DFT results

## Ca2NiSbO6 (Fm-3m)
HSE06 results
bulk modulus K: 178 GPa

## Hf2InN (R3m)
PET-OMAD-S (machine-learned potential) results
bulk modulus K: 140 GPa

## NiAgIn (F-43m)
HSE06 results
bulk modulus K: 87 GPa

## HfPt2Ge3 (Pm)
PET-OMat-S (machine-learned potential) results
remark: doubtful: it relaxed to a cell whose proportions differ from the given one's by over 8%
bulk modulus K: 101 GPa

## La6As2SbBi3 (C2/m)
PET-MAD-S 1.6 (machine-learned potential) results
bulk modulus K: 47 GPa

## TiV2TaSi4 (Pmm2)
PET-OMat-S (machine-learned potential) results
bulk modulus K: 159 GPa

## FrCs3Br4Cl4 (Amm2)
r2SCAN results
bulk modulus K: 9 GPa

## YRu2GaSi (I4mm)
MACE-MPA-0 (machine-learned potential) results
bulk modulus K: 110 GPa

## Na3Ag2AuC6 (C2/m)
MACE-MPA-0 (machine-learned potential) results
bulk modulus K: 40 GPa

## Gd3ScO (Pm-3m)
SevenNet-0 (machine-learned potential) results
remark: not the ground state
bulk modulus K: 60 GPa

## Y2CuAgC (P4/mmm)
HISS results
bulk modulus K: 93 GPa

## RbMg4P2Sb (P4/mmm)
PET-OMat-S (machine-learned potential) results
bulk modulus K: 26 GPa

## Ti2ZrRh (P4/mmm)
HSE06 results
bulk modulus K: 142 GPa

## Cd2Zn (C2/m)
HSE06 results
bulk modulus K: 50 GPa

## AgCuAl2S2Te2 (C2)
PBEsol results
bulk modulus K: 64 GPa

## YHfAu2Ge2 (P-3m1)
PBEsol results
bulk modulus K: 113 GPa

## TaPd6Al (P4/mmm)
HSE06 results
bulk modulus K: 198 GPa

## HfZr2WN4 (Pmm2)
PBEsol results
bulk modulus K: 297 GPa

## CuAlF6 (R-3)
SevenNet-0 (machine-learned potential) results
bulk modulus K: 32 GPa

## TiTa2W3 (P-3m1)
EAM (force field) results
bulk modulus K: 211 GPa

## LiLuPtSn (F-43m)
PBEsol results
bulk modulus K: 110 GPa

## Hf2Sn (I4/mcm)
PBEsol results
bulk modulus K: 123 GPa

## AgCd2AlTe4 (I-42m)
PBEsol results
bulk modulus K: 45 GPa

## trititanium aluminide (P6_3/mmc)
r2SCAN results
bulk modulus K: 122 GPa
experiment: bulk modulus 113 GPa

## Sc2InN (R-3m)
SevenNet-0 (machine-learned potential) results
bulk modulus K: 135 GPa

## CaMgZn2Ga (I-4m2)
PBEsol results
bulk modulus K: 54 GPa

## ZrNbMo2N4 (Pmm2)
PBEsol results
bulk modulus K: 337 GPa

## Al5As4Sb (I-4)
PBEsol results
bulk modulus K: 68 GPa

## Ag2HfBr6 (P-31m)
rVV10 results
bulk modulus K: 20 GPa

## Sr2GaGe (Amm2)
PBEsol results
bulk modulus K: 38 GPa

## cadmium diarsenide (Pna2_1)
PBEsol results
bulk modulus K: 50 GPa

## Sc2AlGaW2O12 (P-3)
PET-OMat-S (machine-learned potential) results
bulk modulus K: 173 GPa